First-principles data

ErRhSn (P-62m) was studied in r2SCAN, where its volume equals 20.4 Å³ per atom. Measurements on it find a volume of 20.32 Å³/atom (diffraction). tetragonal LaCuSbO (P4/nmm, no. 129) was studied in r2SCAN, where its shear modulus equals 26 GPa and its Young's modulus equals 69 GPa. Within r²SCANh, orthorhombic La3GaO6 (Cmc2_1, no. 36) is found to have a volume of 15.7 Å³ per atom. Within r²SCAN+rVV10, orthorhombic HfGeTe3(100) surface (Pnma, no. 62) is found to have a surface energy of 0.25 J/m². Within r²SCAN+rVV10, orthorhombic Y2Te3(100) surface (Fddd, no. 70) is found to have a surface energy of 0.51 J/m². orthorhombic CaNi5B2(103) surface (Immm, no. 71) (spin polarization neglected) was studied in r2SCAN, where its surface energy equals 1.83 J/m². MAB phase Mn2AlB2 was studied in r2SCAN, where its volume equals 9.6 Å³ per atom. Experiment gives it a volume of 9.35 Å³/atom (diffraction). orthorhombic Ti2Ta3B6 (Cmmm, no. 65) was studied in r2SCAN, where its shear modulus equals 233 GPa and its Young's modulus equals 545 GPa. Within r²SCAN+rVV10, ZrGe2O6 (Pbcn) is found to have a net moment of 0.00 μB per atom. orthorhombic VNiAl (Cmcm, no. 63) was studied in r2SCAN, where its calculated band gap equals 0.00 eV. Within HSE06, as a correction to r²SCAN+rVV10, tetragonal CaMn2F6(110) surface (P4_2/mnm, no. 136) is found to have an ionisation energy by HSE06 of 7.45 eV and an electron affinity by HSE06 at the most stable face of 2.25 eV. Within the study of a defect (r²SCAN, against HSE06's band edges), Cu in an interstitial position in perovskite YGaO3 is found to have a defect's formation energy in mid-gap, under the growth that favours it of 3.94 eV and a mid-gap cost of interstitial Cu from its element of 3.94 eV. Within r2SCAN, Fe in an interstitial position in orthorhombic CaNbO3 is found to have a binding energy of one added Fe atom of -3.25 eV, a volume that one added Fe atom takes up of 8.1 Å³ and a change of the cell's net moment with one Fe atom added of 2.28 μB. Within r2SCAN, orthorhombic BiAlO4 (Cmmm, no. 65) is found to have a density of 7.44 g/cm³, an energy above competing phases of 104 meV/atom and a cohesive energy of 4.71 eV/atom. Within r2SCAN, monoclinic Sc5O7(20-3) surface (C2/m, no. 12) is found to have a surface energy of 1.27 J/m². The (20-1) surface of Zn16GeSi16Sb31 (C2) was studied in r2SCAN, where its surface energy equals 0.72 J/m². Within r2SCAN, cubic MgAg2Zn (Fm-3m, no. 225) is found to have a density of 7.66 g/cm³, an energy above competing phases of 4 meV/atom, a cohesive energy of 2.36 eV/atom and a states at Fermi level of 0.25 per eV per atom. Within r2SCAN, Al in an interstitial position in hexagonal Ni5Ge2 (P6_3cm, no. 185) is found to have a voltage for one added Al atom of 0.20 V, a volume that one added Al atom takes up of 11.2 Å³ and a change of the cell's net moment with one Al atom added of 0.00 μB. Interstitial F in Sc5S7 (C2/m) was studied in r2SCAN, where its binding energy of one added F atom equals 3.55 eV, its volume that one added F atom takes up equals 10.8 Å³ and its change of the cell's net moment with one F atom added equals 0.00 μB. Hg on Tl's site in CsTlF4 (Pbcm) was studied in the study of a defect (r²SCAN, along one configuration coordinate), where its defect's Huang-Rhys factor equals 22.9 and its room-temperature width of the acceptor's emission band equals 0.658 eV. Within HSE06, ZnMnSn2O6 (R3) is found to have a volume of 11.7 Å³ per atom. Within HSE06, rhombohedral ZnCN2 (R-3m, no. 166) is found to have a calculated band gap of 3.41 eV. Measurements on ZnCN2 (I-42d) find a band gap of 4.32 eV (indirect gap). Within r²SCAN+rVV10, hexagonal Sc6NiTe2 (P-62m, no. 189) is found to have a largest atomic moment of 0.06 μB, a magnetisation of 0.04 T and a size of the spin polarisation at Fermi level of 19 %. rhombohedral Sr2BiSbO6 (R-3, no. 148) was studied in r2SCAN, where its energy of formation equals -2.22 eV per atom. A neutral N monovacancy in rhombohedral Sc2In2N (R-3m, no. 166) was studied in r2SCAN, where its change of the net moment by a vacancy equals 0.00 μB. cubic La3Cu3Bi4 (I-43d, no. 220) was studied in r²SCAN+rVV10, where its shear modulus equals 47 GPa and its Young's modulus equals 116 GPa. cubic ZrVTc2 (Fm-3m, no. 225) was studied in r2SCAN, where its volume equals 15.5 Å³ per atom. Within r²SCAN+rVV10, cubic TlIn26P27 (F-43m, no. 216) is found to have a volume of 25.5 Å³ per atom. hexagonal Bi3(TeO6)(BO3) (P6_3, no. 173) was studied in r2SCAN, where its bulk modulus equals 70 GPa. Within RPBE, AlB2-type HfB2 (P6/mmm) (compare: elements) is found to have a volume in RPBE of 10.13 Å³ per atom and a formation energy in RPBE of -0.980 eV per atom. In experiments on it, the volume is 9.90 Å³/atom (diffraction) and the formation enthalpy is -80 kcal/mol (298 K). Within r2SCAN, NaSmF4 (P1) is found to have a density of 5.44 g/cm³ and an energy above competing phases of -28 meV/atom. Within r²SCAN+rVV10, the (0001) surface of beta-As2Te3 (R-3m) is found to have an ionization potential of 4.99 eV.